Simulation summary

compound; symmetry; case; functional; remark; result; measured
SnZnHf4N2; P-6m2; -; PBEsol; -; "lattice constant a 3.223 Å; lattice constant c 14.02 Å; density 12.20 g/cm³; mean distance to the nearest neighbour 2.404 Å"; -
baddeleyite (ZrO2); -; uniaxial [010] strain of -2.4%; r2SCAN; -; "lattice constant a 5.202 Å; lattice constant b 5.100 Å; lattice constant c 5.396 Å; density 5.800 g/cm³; mean distance to the nearest neighbour 2.072 Å; shortest distance from Zr to its first shell of neighbours 2.036 Å"; "ZrO2 (P21/c): a = 5.147, b = 5.205, c = 5.319 Å (powder XRD, on the paper's own axes); unstrained ZrO2 (baddeleyite, P21/c): density 5.89 g/cm³ (specific gravity)"
VS; P-6m2; -; r2SCAN; -; "lattice constant a 3.143 Å; lattice constant c 3.073 Å; density 5.241 g/cm³; mean distance to the nearest neighbour 2.378 Å; mean distance from V to its 6 nearest neighbours 2.378 Å"; VS (phase not stated): density 4.89 g/cm³
TlF; P4/nmm; pressurized to 2 GPa; r2SCAN+rVV10; -; "lattice constant a 3.578 Å; lattice constant c 5.957 Å; density 9.727 g/cm³; mean distance to the nearest neighbour 2.414 Å; shortest distance from F to its first shell of neighbours 2.414 Å; longest distance from F to its first shell of neighbours 2.655 Å"; "TlF (P4/nmm) at ambient pressure: a = 3.783, c = 6.123 Å (diffraction); TlF (Pbcm) at ambient pressure: density 8.23 g/cm³ (277 K)"
Ga4Se3S; P63mc; biaxial ε∥ = +1.2%, (0001) plane; r2SCAN+D3(BJ); -; "lattice constant a 3.757 Å; lattice constant c 31.68 Å; density 4.699 g/cm³; mean distance to the nearest neighbour 2.428 Å; shortest distance from Ga to its first shell of neighbours 2.382 Å; longest distance from Ga to its first shell of neighbours 2.457 Å"; -
In2Ir3CoZr2; C222; biaxial ε∥ = +2%, (010) plane; r2SCAN; -; "lattice constant a 6.224 Å; lattice constant b 7.002 Å; lattice constant c 6.227 Å; density 12.82 g/cm³; mean distance to the nearest neighbour 2.801 Å; shortest distance from Ir to its first shell of neighbours 2.789 Å"; -
H; Pa-3; pressurized to 3 GPa; HSE06+D3; doubtful: two programs disagree under rVV10; "lattice constant a 3.788 Å; change in volume -35.95 %"; -
Be4CsP3; P4/mmm; -; HSE06; -; "lattice constant a 3.667 Å; lattice constant c 10.09 Å; density 3.205 g/cm³; mean distance to the nearest neighbour 2.358 Å; shortest distance from Be to its first shell of neighbours 2.159 Å; longest distance from Be to its first shell of neighbours 2.792 Å"; -
Li2MgCdBi2; P-4m2; -; r2SCAN; -; "lattice constant a 4.823 Å; lattice constant c 6.808 Å; density 5.962 g/cm³; mean distance to the nearest neighbour 2.945 Å; mean distance from Bi to its 8 nearest neighbours 2.952 Å"; -
MgB2GeO6; R-3; -; r2SCAN; -; "lattice constant a 4.576 Å; lattice constant c 14.37 Å; density 4.102 g/cm³; mean distance to the nearest neighbour 1.503 Å"; -
GaAl3As3Sb; P3m1; +2.4% biaxial strain in the (0001) plane; HSE06; -; "lattice constant a 4.191 Å; lattice constant c 13.37 Å; density 4.061 g/cm³; mean distance to the nearest neighbour 2.502 Å; shortest distance from Sb to its first shell of neighbours 2.615 Å; longest distance from Sb to its first shell of neighbours 2.669 Å"; -
2H-ZnS; -; uniaxial [11-20] strain of -2.4%; r2SCAN; -; "lattice constant a 3.808 Å; lattice constant c 6.268 Å; density 4.181 g/cm³; mean distance to the nearest neighbour 2.322 Å; shortest distance from Zn to its first shell of neighbours 2.322 Å; longest distance from Zn to its first shell of neighbours 2.331 Å"; "unstrained ZnS (wurtzite 2H, P63mc): density 4.09 g/cm³ (X-ray density); unstrained ZnS (wurtzite, P63mc): a = 3.819, c = 6.247 Å"
hexagonal Sb2Te; P-3m1; biaxial ε∥ = +3%, (0001) plane; r2SCAN+D3(BJ); -; "lattice constant a 4.436 Å; lattice constant c 17.12 Å; density 6.337 g/cm³; mean distance to the nearest neighbour 3.015 Å; shortest distance from Te to its first shell of neighbours 3.035 Å; longest distance from Te to its first shell of neighbours 3.191 Å"; unstrained Sb2Te (P-3m1): a = 4.25, c = 17.58 Å
Si2CGe; P63mc; -; r2SCAN; -; "lattice constant a 3.459 Å; lattice constant c 11.76 Å; density 3.838 g/cm³; mean distance to the nearest neighbour 2.041 Å; shortest distance from Si to its first shell of neighbours 1.917 Å; longest distance from Si to its first shell of neighbours 2.069 Å"; -
SnSrSe2; Cm; -; HSE06; -; "lattice constant a 6.221 Å; lattice constant b 6.165 Å; lattice constant c 6.229 Å; density 5.064 g/cm³; mean distance to the nearest neighbour 2.864 Å; β of the conventional cell 90.13 °"; -
monoclinic Ga2O3; -; biaxial ε∥ = -1.5%, (001) plane; r2SCAN; -; "lattice constant a 12.10 Å; lattice constant b 3.002 Å; lattice constant c 5.878 Å; density 6.000 g/cm³; mean distance to the nearest neighbour 1.859 Å; shortest distance from Ga to its first shell of neighbours 1.834 Å"; "Ga2O3 (beta (monoclinic), C2/m): a = 12.214, b = 3.037, c = 5.798 Å (on the paper's own axes); unstrained Ga2O3 (β, C2/m): density 5.9 g/cm³"